First-principles data

| Compound | Space group | Case | Method | Remark | Calculated E_gap [eV] | expt. |
|---|---|---|---|---|---|---|
| CsCl-type KI | - | - | HSEsol | - | 4.11 | KI (rocksalt, Fm-3m): band gap = 6.2 eV |
| Hf2TaNbWC5 | Cm, no. 8 | - | PBEsol | - | 0.00 | - |
| Mg5S4Te | I-4m2 | (100) surface, 4.1 Å film | HSE06 | - | 2.02 | - |
| Sn2BiNbO6 | R3, no. 146 | free-standing 2D crystal, 2 layers | HSE06@PBE | - | 2.81 | - |
| GaAl3Sb4 | Pm, no. 6 | - | LDA | - | 0.59 | - |
| MgTiAgTl | F-43m, no. 216 | (110) surface plane, 9.6 Å film | r2SCAN | - | 0.00 | - |
| MgZn3Se4 | Pm-3m, no. 221 | - | PBE | - | 0.00 | - |
| Sn2GeSiO8 | P-1, no. 2 | - | HSE03 | - | 3.18 | - |
| chalcopyrite CuAlTe2 | - | - | GLLB-SC | - | 2.46 | band gap = 2.06 eV |
| InAlPAs | P3m1, no. 156 | (11-20) surface plane, 4.1 Å film | HSE06@PBE | - | 2.58 | - |
| Zr2Sn3S5Se5 | P3m1, no. 156 | - | B3LYP | - | 1.52 | - |
| Ta2NbC3 | Immm, no. 71 | - | RPBE | - | 0.00 | - |
| B2AsSb | R3m, no. 160 | (11-20) surface plane, 8.9 Å film | PBE | - | 0.26 | - |
| Al2SeS | R3m, no. 160 | - | HSE06+D3(BJ) | - | 2.00 | - |
| Cu2GaAlO4 | P-3m1 | (11-20) surface, 7.4 Å film | HSE06 | - | 2.29 | bulk CuAl0.5Ga0.5O2 (alloy, R-3m): band gap = 2.84 eV (optical absorption) |
| Ga2TeSe | P-3m1, no. 164 | free-standing 2D crystal, 3 layers | PBE0@PBE | - | 2.01 | GaTe0.5Se0.5 (alloy, monoclinic, C2/m): band gap = 1.8 eV (nanostructure, photoluminescence) |
| thortveitite-type In2Ge2O7 | C2/m, no. 12 | (110) surface plane, 5.2 Å film | HSE06@PBE | - | 3.41 | bulk In2Ge2O7 (C2/m): band gap = 4.43 eV |
| cubic GaN | - | (110) surface plane, 9.7 Å film | PBE0@PBE | - | 3.30 | bulk GaN (zincblende, F-43m): band gap = 3.28 eV |
| ScInGaN3 | P3m1, no. 156 | (11-20) surface plane, 6.3 Å film | PBEsol | doubtful: the gap is so narrow that the bands may be crossed or inverted | 0.02 | - |
| PtTe | R-3m | (11-20) surface, 5.9 Å film | vdW-DF-C09 | - | 0.00 | bulk PtTe (R-3m): band gap = 0 eV (a metal, no gap) |
| In5GaAs2P4 | P1, no. 1 | - | HSE06+D3(BJ) | - | 1.29 | - |
| K2Be2AsP | P-6m2, no. 187 | - | HSE06@PBE | - | 1.62 | - |
| alpha-Fe | - | (001) surface plane, 7.1 Å film | PBE | - | 0.00 | bulk Fe (Im-3m): band gap = 0 eV (a metal, no gap) |
| SnPtSSe3 | C2/m, no. 12 | free-standing 2D crystal, 1 layer | PBE | - | 0.76 | - |